compound, space group, case, experiment, method, result
NbIr, P4/mmm, -2.4% biaxial strain in the (100) plane, unstrained NbIr (P4/mmm): volume = 15.68 Å³/atom (diffraction), PBEsol, volume 15.1 Å³/atom
β-Al2TiO5, Cmcm, -, -, DD-r²SCANH, computed band gap 5.71 eV
Sn8GePb7, P-4, -0.8% biaxial strain in the (110) plane, -, r2SCAN, "density of states within about 0.4 eV of the Fermi level 0.164 states/eV per atom; mean in-plane stress, positive in tension -0.515 GPa"
Be8HfTi3, Fmmm, -, -, PET-MAD-S 1.6 (machine-learned potential), shear modulus (Hill average) 84.43 GPa; Young's modulus (Hill average) 202.9 GPa; Poisson's ratio (Hill average) 0.201; longitudinal speed of sound in a polycrystal 7.020 km/s; transverse speed of sound in a polycrystal 4.293 km/s; elastic Debye temperature 618.0 K